| Crystal | Space group | Case | Method | Remark | Highest optical phonon frequency at Γ [cm⁻¹] | expt. |
|---|---|---|---|---|---|---|
| Ga | Cmce, orthorhombic | +3.6% biaxial strain parallel to (100), zero out-of-plane strain | SevenNet-l3i5 (machine-learned potential) | without LO-TO splitting | 158 | unstrained Ga (Cmce): highest zone-centre phonon = 246 cm⁻¹ (Raman scattering) |
| N$_{4}$Sn$_{3}$ | P31c, trigonal | - | PET-OMat-S+D3(BJ) (machine-learned potential) | without LO-TO splitting | 750 | - |
| AlN$_{4}$Sc$_{3}$ | P4/mmm, tetragonal | - | PET-OMat-S (machine-learned potential) | without LO-TO splitting | 742 | - |
| HfS$_{2}$ | - | 2D sheet, +3% equibiaxial in-plane strain | PBEsol | without LO-TO splitting | 313 | - |
| Mn2AlP | P21 | - | PET-OMat-S (machine-learned potential) | without LO-TO splitting | 427 | - |
| Ga4SSeTe2 | No. 156 | +2.4% isotropic strain within the (0001) plane | PET-MAD-S 1.6+D3(BJ) (machine-learned potential) | without LO-TO splitting | 300 | - |
| Mo$_{2}$SSe$_{2}$Te | P3m1, trigonal | (0001) in-plane biaxial strain of +1.6% | MACE-MPA-0+D3(BJ) (machine-learned potential) | without LO-TO splitting | 400 | - |
| alpha-GeTe | R3m | -0.5% biaxial strain in the (11-20) plane | PBE | without LO-TO splitting | 143 | unstrained GeTe (rhombohedral ferroelectric, R3m): highest zone-centre phonon = 127 cm⁻¹ (Raman scattering) |
| NaCl-type SSn | - | - | PBEsol | doubtful; without LO-TO splitting | 40 | - |
| LaMo$_{2}$V | P2/m, monoclinic | at the lattice parameters of HfVMo$_{2}$ | PET-OMat-S (machine-learned potential) | without LO-TO splitting | 253 | - |
| GeSi$_{14}$Sn | P$\bar{4}$m2, tetragonal | - | GFN1-xTB (tight binding) | without LO-TO splitting | 452 | - |
| N$_{3}$TaW$_{2}$ | I4/mmm, tetragonal | - | PET-OMat-S (machine-learned potential) | without LO-TO splitting | 641 | - |